K5MnZrNbO5F6 in P4 was studied in PBEsol+U, of the electrons alone, at long wavelengths, where its birefringence magnitude equals 0.237 and its real part of the refractive index equals 1.789.

Within r²SCAN, of the electrons alone, at long wavelengths, CaTiO3 in Pbcm is found to have a birefringence magnitude of 0.052 and a real part of the refractive index of 2.315. As measured, CaTiO3 (perovskite, Pnma) has a size of the birefringence of 0.017 (at 589 nm) and a refractive index of 2.34 (natural mineral).

Within PBE0, of the electrons alone, at long wavelengths, orthorhombic lutetium zinc hafnium fluoride LuZn3Hf3F21 in Cmc21 is found to have a birefringence magnitude of 0.002 and a real part of the refractive index of 1.407.

monoclinic calcium iron oxide Ca4FeO5 in C2/m was studied in PBEsol+U, of the electrons alone, at long wavelengths, where its birefringence magnitude equals 0.007 and its real part of the refractive index equals 2.038.

Within HSE06, of the electrons alone, at long wavelengths, monoclinic ZrNbO3N in P21/c is found to have a birefringence magnitude of 0.221 and a real part of the refractive index of 2.501.

triclinic HBO2 in P1 was studied in r²SCAN, of the electrons alone, at long wavelengths, where its birefringence magnitude equals 0.077 and its real part of the refractive index equals 1.648. As measured, HBO2 (phase not stated) has a refractive index of 1.619 (at 589 nm).

Within r²SCAN, of the electrons alone, at long wavelengths, orthorhombic BaNbO2N in Pmc21 is found to have a birefringence magnitude of 0.131 and a real part of the refractive index of 2.410.

Within r²SCANh, of the electrons alone, at long wavelengths, orthorhombic cadmium titanium oxide CdTiO3 in Pna21 is found to have a birefringence magnitude of 0.045 and a real part of the refractive index of 2.383.

monoclinic CaMg5Ta2O2N6 in Pm was studied in r²SCAN, of the electrons alone, at long wavelengths, where its birefringence magnitude equals 0.194 and its real part of the refractive index equals 2.593.

SnSbSeSF in C2/m was studied in HSE06+D3, of the electrons alone, at long wavelengths, where its birefringence magnitude equals 0.715 and its real part of the refractive index equals 3.104.

orthorhombic vanadium molybdenum oxide V2Mo3O14 in Pmn21 was studied in r²SCAN+U, of the electrons alone, at long wavelengths, where its birefringence magnitude equals 0.552 and its real part of the refractive index equals 2.307.

Within r²SCANh, of the electrons alone, at long wavelengths, orthorhombic sodium silver gold selenide Na3AgAu2Se3 in Pnma is found to have a birefringence magnitude of 0.525 and a real part of the refractive index of 2.255.

Within r²SCAN, of the electrons alone, at long wavelengths, orthorhombic hafnium tantalum oxide HfTa2O7 in Pnna is found to have a birefringence magnitude of 0.081 and a real part of the refractive index of 2.203.

Within r²SCAN, of the electrons alone, at long wavelengths, LaDyTi2O5S2 in C2/m is found to have a birefringence magnitude of 0.019 and a real part of the refractive index of 2.490.

orthorhombic cadmium phosphide CdP2 in Pna21 was studied in r²SCANh, of the electrons alone, at long wavelengths, where its birefringence magnitude equals 0.126 and its real part of the refractive index equals 2.862. As measured, CdP2 (P43212) has a refractive index of 3.422 (single crystal, at 632.8 nm, in the basal plane, 293 K).

tetragonal lanthanum tungsten oxide La2W3O12 in P-421m was studied in r²SCAN0, of the electrons alone, at long wavelengths, where its birefringence magnitude equals 0.036 and its real part of the refractive index equals 1.677.